cubic Rb2NaRhF6 (Fm-3m) was studied in DFT-HSE06, where its volume equals 15.6 Å³ per atom. In experiments on Rb2NaRhF6 (Fm-3m), the volume is 15.31 Å³/atom (diffraction).

Within SG4, tetragonal Rb2PoBr6 (I4/m) is found to have a bulk modulus of 7 GPa.

tetragonal ordered BaSe0.8Te0.2 (I4/m) was studied in DFT-r2SCAN (remark: doubtful), where its mean electron effective mass equals 0.42 electron masses.

Within DFT-HSE06, orthorhombic SrPdH4 (Immm) (+4.5% shear strain between [001] and [100]) is found to have a calculated band gap of 2.36 eV.

Within SevenNet-l3i5 (machine-learned potential), cubic TaPtCu4 (F-43m) is found to have a bulk modulus of 200 GPa.

Within DFT-r2SCAN, tetragonal Rb2CaCl4 (I4/mmm) is found to have a density of 2.498 g/cm³, a mean distance to the nearest neighbour of 2.834 Å, a lattice constant a of 5.326 Å, a lattice constant c of 16.53 Å and a mean distance from the Ca site to its 6 nearest neighbours of 2.678 Å.

tetragonal ordered Cd0.2Mg0.8O (I-4m2) (+6.75% shear strain between [001] and [100]) was studied in DD-r²SCANH, where its calculated smallest direct gap equals 4.825 eV.

Within DFT-r2SCAN, orthorhombic SiPtO4 (Cmmm) is found to have a volume of 9.4 Å³ per atom.

Within AM05, cubic perovskite cesium calcium tribromide (-0.5% uniaxial strain along [001]) is found to have an energy relative to the unstrained cell of 0.142 meV/atom and a uniaxial stress, positive in tension of -0.208 GPa.

Within optPBE-vdW, InAl5P6 (C222) is found to have a calculated smallest direct gap of 1.821 eV.

Within DD-PBE0, orthorhombic lanthanum gallium oxide (Pnma) (+1.2% shear strain between [100] and [010]) is found to have a calculated band gap of 5.89 eV. In the lab, unstrained LaGaO3 (Pnma) shows a band gap of 4.4 eV.

tetragonal NbRh2Al3 (P4/mmm) was studied in DFT-PBEsol, where its formation energy equals -0.82 eV per atom.

hexagonal MoRuP (P-62m) (on the lattice of ZrRuP) was studied in r²SCAN+rVV10, where its density of states within about 0.2 eV of the Fermi level equals 0.936 states/eV per atom.

orthorhombic BaAuInGa2 (Imm2) was studied in DFT (LDA), where its volume equals 23.0 Å³ per atom.

monoclinic BaIn2TeSe3 (C2) (-3% biaxial strain in the (100) plane) was studied in DFT-r2SCAN, where its energy relative to the unstrained cell equals 9.454 meV/atom and its mean in-plane stress, positive in tension equals -1.597 GPa.

Within PET-OMAD-S (machine-learned potential), trigonal BaSrAg2Zn2 (P-3m1) is found to have a shear modulus (Hill average) of 17.33 GPa, a Young's modulus (Hill average) of 45.18 GPa, an elastic constant C11 of 75.14 GPa, an elastic constant C12 of 42.09 GPa, an elastic constant C13 of 19.80 GPa and an elastic constant C33 of 48.64 GPa.